Calculated properties

PBEsol gives Sb_{S} (site 4 of 4) in Cd4HgS4Se (P1, #1) (1 in 16) an energy of substitution of 2.05 eV.
HSE06 gives neutral C_{i} in Ti3Cu (Pm-3n, #223) (32-atom cell) a density of electronic states g(E) within roughly 0.4 eV on either side of the Fermi level of 0.669 states/eV per atom.
TPSS gives TaVO5 (P4/n, #85) an E_form of -2.55 eV per atom.
r²SCAN gives the (1 0 0) surface plane of Ca2Pd3Sb2 (C2/m, #12) (9.9 Å film) a density of electronic states g(E) within roughly 0.2 eV on either side of the Fermi level of 0.472 states/eV per atom.
BLYP gives cubic perovskite SrFeO3 (Pm-3m, #221) a highest spin moment of any atom of 2.894 Bohr magnetons. As measured, SrFeO3 (Pm-3m) has an ordered moment of 2.96 μB (cubic perovskite, single crystal, for Fe, 2 K, single-crystal neutron diffraction).
PBEsol predicts that Ir substituting for Co in Sc3CoAl5 (Amm2) (1 in 4) has an energy of substitution of -1.12 eV.
HSE06 predicts that SiGeO4 (I-4, #82) (remark: doubtful: two programs disagree under PBEsol) has a mean nearest-neighbor separation of 1.636 Å and a mean nearest-neighbour (NN) distance of germanium for a coordination number of 4 of 1.728 Å.
PBEsol+D3(BJ) gives Ba2CdZnO2S2 (P3m1, #156) (remark: doubtful: it includes the strain energy of another functional's geometry) an E_form of -1.92 eV per atom.
LDA predicts that the (1 0 0) surface plane of WCo2Pt (I-4m2, #119) (3.7 Å film) (remark: doubtful: the result may owe much to the strain of another method's geometry) has a magnetization M of 0.71 μB/atom.
optB88-vdW gives neutral V_{Ca} in CaZnIn (Pnma, #62) (24-atom cell) a density of electronic states g(E) within roughly 0.4 eV on either side of the Fermi level of 0.468 states/eV per atom.
r²SCAN predicts that Pd substituting for Pt in Fr2PtH2 (I4/mmm) (1 in 5) has a unit cell dimension a of 4.527 Å, a c-axis lattice parameter of 13.63 Å, a mean dopant–neighbour distance over the 2 closest atoms of 1.687 Å and a change in cell volume per atom of 0.470 %.
AM05 gives the (1 0 0) surface plane of La2NiGaSi2 (Imm2, #44) (6.2 Å film) a work function φ of 3.15 eV.
MACE-MPA-0 (machine-learned potential) predicts that the (0 1 0) surface plane of Sr2Ga2Al (C2/m, #12) (9.2 Å film) has a surface energy per unit area of 0.66 J/m2.
r²SCAN gives a (11-20) film of SrAlSiH (about 8 Å thick, with Br for the outermost H) a CBM depth below vacuum of 3.63 eV.
WC predicts that the (10-10) surface plane of Mg6Pt2Ag (P-3m1, #164) (8.0 Å film) (remark: doubtful: it includes the strain energy of another functional's geometry) has a surface energy per unit area of 1.26 J/m2.
HSE06 gives AgCuF6 (R-3, #148) (remark: doubtful: it includes the strain energy of another functional's geometry) an E_form of -1.18 eV per atom.